Simulation summary

When HfVO3 (P63/mmc) is calculated with r2SCAN+U, the maximum atomic magnetic moment μ_max is 2.22 Bohr magnetons, the volume magnetization μ_0M is 0.51 T, the spin polarization ratio at the Fermi energy (absolute value) is 78 % and the E(lowest non-FM order) − E(FM) is 14 meV per magnetic atom.
When Co₃CrP₂ (P2₁/m) is calculated with r2SCAN meta-GGA, the maximum atomic magnetic moment μ_max is 2.77 Bohr magnetons, the volume magnetization μ_0M is 0.00 T, the spin polarization ratio at the Fermi energy (absolute value) is 0.00 % and the E(lowest non-FM order) − E(FM) is -38 meV per magnetic atom.
We ran r2SCAN meta-GGA on Co2HfGe (P63/mmc) and found that its maximum atomic magnetic moment μ_max is 1.21 Bohr magnetons, its volume magnetization μ_0M is 0.00 T, its spin polarization ratio at the Fermi energy (absolute value) is 0.00 % and its E(lowest non-FM order) − E(FM) is -44 meV per magnetic atom.
We ran r2SCAN meta-GGA on LaZrO2 (C2/m) (remark: the magnetic order is undecided) and found that its maximum atomic magnetic moment μ_max is 0.07 Bohr magnetons, its volume magnetization μ_0M is 0.02 T and its spin polarization ratio at the Fermi energy (absolute value) is 19 %.
We ran r2SCAN meta-GGA on NiGa2ZrN4 (P3m1) (remark: the magnetic order is undecided) and found that its maximum atomic magnetic moment μ_max is 1.48 Bohr magnetons, its volume magnetization μ_0M is 0.00 T, its spin polarization ratio at the Fermi energy (absolute value) is 99 % and its E(lowest non-FM order) − E(FM) is -27 meV per magnetic atom.
When Cd₃IrO₆ (P3̄1c) is calculated with r2SCAN meta-GGA (remark: the magnetic order is undecided), the maximum atomic magnetic moment μ_max is 1.10 Bohr magnetons and the volume magnetization μ_0M is 0.00 T.
We ran r2SCAN meta-GGA on CrNb₅O₆ (P4/mmm) and found that its maximum atomic magnetic moment μ_max is 2.21 Bohr magnetons, its volume magnetization μ_0M is 0.00 T, its spin polarization ratio at the Fermi energy (absolute value) is 0.00 % and its E(lowest non-FM order) − E(FM) is -7 meV per magnetic atom.
We ran HSE06+D3 on NbO₅Ru (P1̄) and found that its maximum atomic magnetic moment μ_max is 1.32 Bohr magnetons, its volume magnetization μ_0M is 0.00 T and its E(lowest non-FM order) − E(FM) is -243 meV per magnetic atom.
We ran r2SCAN meta-GGA on Ni₃Pd₆Sb (C2/m) (remark: the magnetic order is undecided) and found that its maximum atomic magnetic moment μ_max is 1.03 Bohr magnetons, its volume magnetization μ_0M is 0.00 T, its spin polarization ratio at the Fermi energy (absolute value) is 0.00 % and its E(lowest non-FM order) − E(FM) is -1.7 meV per magnetic atom.
When FeO₆SnTi (P2₁/c) is calculated with r2SCAN+U+rVV10, the maximum atomic magnetic moment μ_max is 3.88 Bohr magnetons, the volume magnetization μ_0M is 0.06 T and the E(lowest non-FM order) − E(FM) is -214 meV per magnetic atom.
When SnIr2O7 (P21/c) is calculated with r2SCAN+rVV10, the maximum atomic magnetic moment μ_max is 0.29 Bohr magnetons, the volume magnetization μ_0M is 0.00 T, the spin polarization ratio at the Fermi energy (absolute value) is 0.00 % and the E(lowest non-FM order) − E(FM) is -17 meV per magnetic atom.
We ran r2SCAN meta-GGA on CaPtOF2 (P21/c) and found that its maximum atomic magnetic moment μ_max is 0.26 Bohr magnetons, its volume magnetization μ_0M is 0.00 T and its E(lowest non-FM order) − E(FM) is -9 meV per magnetic atom.
When MnN₅Y₄ (Immm) is calculated with r2SCAN meta-GGA, the maximum atomic magnetic moment μ_max is 2.63 Bohr magnetons, the volume magnetization μ_0M is 0.00 T and the E(lowest non-FM order) − E(FM) is -100 meV per magnetic atom.
We ran r2SCAN meta-GGA on FeRhBe2 (Fm-3m) (remark: the magnetic order is undecided) and found that its maximum atomic magnetic moment μ_max is 2.40 Bohr magnetons, its volume magnetization μ_0M is 0.69 T and its spin polarization ratio at the Fermi energy (absolute value) is 68 %.
When FeNi₂ (Cmcm) is calculated with r2SCAN meta-GGA, the maximum atomic magnetic moment μ_max is 3.06 Bohr magnetons, the volume magnetization μ_0M is 1.50 T, the spin polarization ratio at the Fermi energy (absolute value) is 47 % and the E(lowest non-FM order) − E(FM) is 48 meV per magnetic atom. In experiments on FeNi2 (alloy, Fm-3m), the saturation moment per atom is 1.444 μB (2 K, SQUID).
We ran r2SCAN meta-GGA on Nb₂O₅Ru (P1̄) (remark: the magnetic order is undecided) and found that its maximum atomic magnetic moment μ_max is 0.11 Bohr magnetons, its volume magnetization μ_0M is 0.00 T, its spin polarization ratio at the Fermi energy (absolute value) is 4 % and its E(lowest non-FM order) − E(FM) is 0.0 meV per magnetic atom.
We ran r2SCAN+U on Ni₂O₆W (Pbcn) (remark: the magnetic order is undecided) and found that its maximum atomic magnetic moment μ_max is 1.64 Bohr magnetons, its volume magnetization μ_0M is 0.50 T, its spin polarization ratio at the Fermi energy (absolute value) is 100 % and its E(lowest non-FM order) − E(FM) is 1 meV per magnetic atom.
We ran r2SCAN meta-GGA on Gd₂IrO₅ (Immm) (remark: the magnetic order is undecided) and found that its maximum atomic magnetic moment μ_max is 6.82 Bohr magnetons, its volume magnetization μ_0M is 0.00 T, its spin polarization ratio at the Fermi energy (absolute value) is 0.00 % and its E(lowest non-FM order) − E(FM) is -6 meV per magnetic atom.
We ran r2SCAN+rVV10 on CaMnN₃Ti (Pnma) and found that its maximum atomic magnetic moment μ_max is 2.65 Bohr magnetons, its volume magnetization μ_0M is 0.00 T, its spin polarization ratio at the Fermi energy (absolute value) is 0.00 % and its E(lowest non-FM order) − E(FM) is -187 meV per magnetic atom.
When Al₄Co₂Pd (I4/mmm) is calculated with r2SCAN meta-GGA, the maximum atomic magnetic moment μ_max is 1.02 Bohr magnetons, the volume magnetization μ_0M is 0.00 T, the spin polarization ratio at the Fermi energy (absolute value) is 0.00 % and the E(lowest non-FM order) − E(FM) is -28 meV per magnetic atom.
We ran r2SCAN+U on Al₂O₆RuV (P1) (remark: the magnetic order is undecided) and found that its maximum atomic magnetic moment μ_max is 1.35 Bohr magnetons and its volume magnetization μ_0M is 0.00 T.
When Ti2CrCoAs2 (P21/m) is calculated with optB88-vdW, the maximum atomic magnetic moment μ_max is 1.26 Bohr magnetons, the volume magnetization μ_0M is 0.00 T, the spin polarization ratio at the Fermi energy (absolute value) is 0.00 % and the E(lowest non-FM order) − E(FM) is -42 meV per magnetic atom.
We ran r2SCAN meta-GGA on rhombohedral Al₈Mn₅ and found that its maximum atomic magnetic moment μ_max is 3.29 Bohr magnetons, its volume magnetization μ_0M is 0.23 T and its spin polarization ratio at the Fermi energy (absolute value) is 18 %.
When O₄Ru₃ (P2/m) is calculated with r2SCAN meta-GGA, the maximum atomic magnetic moment μ_max is 0.72 Bohr magnetons, the volume magnetization μ_0M is 0.01 T and the spin polarization ratio at the Fermi energy (absolute value) is 3 %.